DFT results

manganese niobium oxide MnNb2O7 in C2/c
functional: r²SCAN+U
remark: the magnetic order is undecided
maximum on-site magnetic moment: 2.65 μ_B
μ0M: 0.32 T
E(lowest non-FM order) − E(FM): 0.0 meV per magnetic atom

Bi2Si2O7 in P-1, gap: HSE06, wavelength: 589, thickness: 500
functional: r²SCAN with independent particles and HSE06's gap, at long wavelengths
long-wavelength refractive index (IPA): 1.96
static birefringence Δn (IPA): 0.046

Cs6CaP2Te in R-3m
functional: GGA-PBE
net magnetization: 0.00 μ_B/atom

NaNbV2O8 in C2/m
functional: r²SCAN+rVV10
net magnetization: 0.00 μ_B/atom

Ti2CCl2 MXene
functional: rev-vdW-DF2
average volume per atom: 15.4 Å^3/atom

potassium niobium oxide KNb3O6 in Immm
functional: r²SCAN
heat of formation: -2.67 eV/atom

Li2CO3 in Cmc2_1
functional: r²SCAN0
computed Eg^dir: 8.81 eV
ρ: 2.22 g/cc
decomposition energy (negative if stable): 26 meV atom⁻¹
expt.: Li2CO3 (C2/c): optical gap = 7.5 eV (roughly, between 7.1 and 7.6 eV by the onset's assumed shape, at 295 K, by reflection electron energy loss spectroscopy); Li2CO3 (monoclinic, C2/c): density = 2.11 g/cm³ (298 K)

lithium iron oxide Li5FeO4 in Aea2
functional: GGA-PBE
maximum on-site magnetic moment: 3.49 μ_B
μ0M: 0.00 T
E(lowest non-FM order) − E(FM): -10 meV per magnetic atom

VGa intermetallic in I4_1/amd
functional: r²SCAN
shear elastic modulus: 64 GPa
tensile modulus: 170 GPa

rubidium uranium nitride RbUN2 in Imma
functional: r²SCAN
maximum on-site magnetic moment: 0.67 μ_B
μ0M: 0.00 T
E(lowest non-FM order) − E(FM): -18 meV per magnetic atom

LiRuIn2 intermetallic in Fm-3m
functional: r²SCAN
net magnetization: 0.00 μ_B/atom

rubidium sodium scandium fluoride RbNa2ScF6 in R3
functional: HSE
computed Eg^dir: 9.02 eV

manganese nickel antimonide MnNi8Sb in P4/m
functional: GGA-PBE
maximum on-site magnetic moment: 3.14 μ_B
μ0M: 0.00 T
absolute spin polarisation at the Fermi level: 0.0 %
E(lowest non-FM order) − E(FM): -24 meV per magnetic atom

strontium mercury tungsten oxide Sr2HgWO6 in P2_1/c
functional: r²SCAN
net magnetization: 0.00 μ_B/atom

Na3BS3 in Cc
functional: GGA-PBE
K0: 15 GPa

manganese nitride Mn2N in P4/mmm
functional: r²SCAN
average volume per atom: 11.3 Å^3/atom

ThSiO4 in I4_1/amd
functional: r²SCAN
computed bandgap: 5.62 eV

MnGeO3 in Pm-3m
functional: r²SCAN
ρ: 5.81 g/cc
decomposition energy (negative if stable): 362 meV atom⁻¹
cohesive energy per atom: 4.66 eV/atom
expt.: MnGeO3 (orthopyroxene (enstatite type), Pbca): density = 4.777 g/cm³ (X-ray lattice constants)

rubidium chromium fluoride RbCr2F6 in P4mm
functional: r²SCAN+U
net magnetization: 0.00 μ_B/atom

Pb2ReO4F3 in Cc
functional: r²SCAN+rVV10
average volume per atom: 14.9 Å^3/atom

potassium magnesium nickel fluoride KMgNiF7 in Imma
functional: r²SCAN
net magnetization: 0.00 μ_B/atom

tetragonal PtS
functional: r²SCAN
heat of formation: -0.55 eV/atom
expt.: formation enthalpy = -81.6 kJ/mol (cooperite)

ScZrCuZn in P4/nmm
functional: GGA-PBEsol
average volume per atom: 17.3 Å^3/atom

RbRuTeO6 in Imma, transition: Néel
functional: r²SCAN fit to orders, Monte Carlo
Néel point from a spin-model fit to magnetic orders: 115 K